CsCl-type TlBr [#221] by r2SCAN0 => calculated direct band gap 3.53 eV; vs measured: smallest direct gap = 3.02 eV (CsCl structure, 4.2 K, X6+ to X6-)
Zn₃P₂S₈ [#118], structure relaxed at the r²SCAN level by DD-r2SCANH with spin-orbit coupling => calculated direct band gap 3.99 eV; vs measured: band gap = 3.12 eV (optical)
Tl₂CeP₂S₇ [#14] by MS2 => calculated direct band gap 1.02 eV
alpha-quartz GeO2 [P3121] by PBE0 => calculated direct band gap 6.32 eV; vs measured: band gap = 6.6 eV (hexagonal, quartz type)
BaTi5O11 [P21/c] by PBEsol => calculated direct band gap 2.71 eV
kesterite-type Cu₂ZnSnS₄ by HSE06 => calculated direct band gap 1.43 eV
Sr₃Cu₂Sc₂O₅S₂ [#139], structure relaxed at the r²SCAN level by LC-ωPBE => calculated direct band gap 8.06 eV; vs measured: band gap = 3.14 eV (undoped)
NaIn(TeO₃)₂ [#61], structure relaxed at the r²SCAN level by HSE06 with spin-orbit coupling => calculated direct band gap 4.29 eV
Ba₂SmInTe₅ [#36], geometry from r2SCAN plus rVV10 nonlocal correlation by r2SCAN0 (remark: 4f levels left out) => calculated direct band gap 2.19 eV
Bi₁₂SiO₂₀ [#197] by r2SCAN+rVV10 => calculated direct band gap 3.16 eV
perovskite PrScO₃ by r2SCAN0 (remark: 4f levels left out) => calculated direct band gap 7.26 eV; vs measured: band gap = 4.74 eV
wurtzite CdS [#186] by LDA => calculated direct band gap 1.03 eV; vs measured: band gap = 2.4 eV (bulk)
Pd(IO₃)₂ [#61], geometry from r2SCAN plus rVV10 nonlocal correlation by PBEsol-1/2 => calculated direct band gap 1.45 eV
vacancy-ordered double perovskite Rb₂SnBr₆, geometry from r2SCAN plus rVV10 nonlocal correlation by DD-RSH-CAM with spin-orbit coupling => calculated direct band gap 3.58 eV
Pb₂MnO₄ [#114], after r2SCAN+U structural relaxation by HSE06 => calculated direct band gap 2.69 eV
ferroelectric LiTaO₃ [#161] by B3LYP => calculated direct band gap 5.64 eV; vs measured: smallest direct gap = 4.9 eV (298 K)
perovskite KMgF3 [Pm-3m] by PBE0 => calculated direct band gap 10.53 eV
CsNbB2O6 [Pmn21] by r2SCAN+rVV10 => calculated direct band gap 3.93 eV
γ-Ge3N4 [Fd-3m] by PBE0 => calculated direct band gap 4.26 eV
3R-ZrCl₂ [#160] by rVV10 => calculated direct band gap 1.41 eV
LiGaSe₂ [#33], structure relaxed at the r²SCAN level by G₀W₀@r2SCAN => calculated direct band gap 3.81 eV; vs measured: band gap = 3.66 eV (at 80 K, from the optical absorption edge, on a single crystal)
Tl₆SI₄ [#128] by optB86b-vdW => calculated direct band gap 1.51 eV; vs measured: band gap = 2.04 eV (direct)
monoclinic CsH₂PO₄ [#11] by r2SCAN0 => calculated direct band gap 8.34 eV
Ag₂VI₃O₁₁ [#61] by r2SCAN+rVV10 => calculated direct band gap 0.98 eV
KGaSnSe₄ [#23], geometry from r2SCAN plus rVV10 nonlocal correlation by G₀W₀@r2SCAN => calculated direct band gap 3.31 eV; vs measured: KGaSnSe4 (γ, cubic, Pa-3): band gap = 2.1 eV
tephroite (Mn₂SiO₄) by r2SCANh => calculated direct band gap 3.41 eV
pyrite-type ZnS₂, structure relaxed at the r²SCAN level by LC-ωPBE => calculated direct band gap 7.85 eV
K2Mo2O7 [P-1] by HSE06+D3 => calculated direct band gap 5.01 eV
tetragonal TlS [I4/mcm], on the r2SCAN+rVV10 structure by DD-RSH-CAM with spin-orbit coupling => calculated direct band gap 1.33 eV; vs measured: TlS (TlS II, α-NaFeO2 type, R-3m): optical gap = 1.0 eV (298 K, metastable high-pressure phase, measured at ambient pressure; approximate, ±0.1 eV, optical absorption)
Cs₂CrO₄ [#62] by HSEsol => calculated direct band gap 4.83 eV
HgIn₂S₄ thiospinel by HSE06+D3 => calculated direct band gap 1.98 eV; vs measured: smallest direct gap = 1.75 eV (optical reflection)
CoP2 [P21/c], on the r2SCAN structure by DD-RSH-CAM => calculated direct band gap 0.18 eV; vs measured: band gap = 0.34 eV (powder, temperature dependence of resistivity)